Simulation summary

r2SCAN meta-GGA gives tetragonal dimolybdenum boride a volume of 12.2 Å^3/atom. Experiment gives it a volume of 12.15 Å³/atom (diffraction).

r2SCAN meta-GGA predicts that BaSrCeO4 (space group Pnma) has an elastic shear modulus of 41 GPa and an E-modulus of 107 GPa.